Calculated properties

| Compound | Symmetry | System | measured | Method | Remark | Result |
|---|---|---|---|---|---|---|
| HfYB4 | Pmmm, No. 47 | - | - | r2SCAN meta-GGA | - | E_f -0.83 eV/atom |
| Ir7Al | Fm-3m, No. 225 | - | - | r2SCAN meta-GGA | - | length of lattice vector a 7.670 Å; density 20.21 g/cm³; mean distance to the closest neighbouring atom 2.712 Å |
| SiBr2Cl | C2/m | at 0.5 GPa | - | r²SCAN+D3(BJ) | - | volume 30.5 Å³ per atom |
| BaMgZn2Ga2 | P-3m1, No. 164 | - | - | r²SCAN+SOC | - | E_f -0.34 eV/atom |
| L12 Pt3Ag | - | - | - | HSE06 hybrid DFT | doubtful | average DOS within approximately ±0.2 eV of the Fermi level 0.641 states/eV per atom |
| LiZn3 | P63/mmc, No. 194 | - | - | HSE06 hybrid DFT | - | calculated E_gap 0.00 eV |
| YOsGe3 | I4mm, No. 107 | - | - | MS2 | - | average DOS within approximately ±0.2 eV of the Fermi level 0.338 states/eV per atom |
| WMnFeAl | F-43m, No. 216 | - | - | BEEF-vdW | - | bulk modulus B 243 GPa |
| NaYAs2O7 | C2, No. 5 | - | - | DSH | - | calculated lowest direct band-gap energy E_dir 8.212 eV |
| C15 TiCr2 | - | - | - | optB86b-vdW | - | average DOS within approximately ±0.2 eV of the Fermi level 0.563 states/eV per atom |
| Zr3Ga | Pm-3n, No. 223 | on the lattice of Ti3Ga | - | r2SCAN meta-GGA | - | average DOS within approximately ±0.2 eV of the Fermi level 0.934 states/eV per atom |
| cotunnite (PbCl2) | Pnma, No. 62 | at 2 GPa | PbCl2 (orthorhombic, Pnma) at ambient pressure: band gap = 4.86 eV (5 K, from n=1 and n=2 excitons, assumed hydrogenic, exciton series) | DD-r²SCANH | - | calculated lowest direct band-gap energy E_dir 5.632 eV |
| HfCu4Zn | F-43m, No. 216 | - | - | MACE-MPA-0 (machine-learned potential) | - | lowest zone-centre optic mode frequency (negative when imaginary) 83.65 cm^-1 |
| Rb3KH4 | Pm-3m | - | - | DFT (PBEsol) | - | electron effective mass m* 0.50 m₀ |
| MgCu2GeTe4 | I-42m, No. 121 | at 6 GPa | - | MS2 | - | volume 25.4 Å³ per atom |
| ZrVNb2N4 | Pmm2, No. 25 | - | - | MACE-MPA-0 (machine-learned potential) | - | lowest zone-centre optic mode frequency (negative when imaginary) 119.5 cm^-1 |
| CsK3AuCl3 | Pm-3m, No. 221 | +1.5% biaxial strain in the (111) plane | - | SCAN+rVV10 | - | volume 35.4 Å³ per atom |
| CaPdNiP2 | I-4m2, No. 119 | - | - | DFT (PBEsol) | - | lowest zone-centre optic mode frequency (negative when imaginary) 113.3 cm^-1 |
| half-Heusler ZrCoAs | - | - | - | r2SCAN meta-GGA | - | harmonic average of the effective mass of holes over crystal directions 1.180 m₀ |
| GdNi4Sn | Cmmm, No. 65 | - | - | HSE12 | - | average DOS within approximately ±0.2 eV of the Fermi level 0.326 states/eV per atom; spin polarisation of the electronic states near the Fermi level -8.10 %; highest spin magnetic moment among all atomic sites 6.982 μ_B |
| CaCrO4 | I41/amd, No. 141 | - | - | PET-OMAD-S (machine-learned potential) | - | Voigt–Reuss–Hill shear modulus 31.44 GPa; VRH-averaged elastic modulus E 82.76 GPa; C11 138.3 GPa; C12 24.07 GPa; C13 45.35 GPa; C33 181.7 GPa |
| ordered Mg0.5Cd0.5S0.25Se0.75 | P3m1, No. 156 | +2% biaxial strain in the (11-20) plane | - | WC | - | volume 26.7 Å³ per atom |
| ordered PbS0.5Se0.5 | C2/m, No. 12 | - | PbS0.5Se0.5 (alloy, Fm-3m): band gap = 0.33 eV (300 K) | B3PW91 | - | calculated E_gap 1.20 eV |
| LiNbRhTl | F-43m | - | - | DFT (PBEsol) | without LO-TO splitting | highest-frequency Γ mode without LO–TO splitting 396 cm^-1 |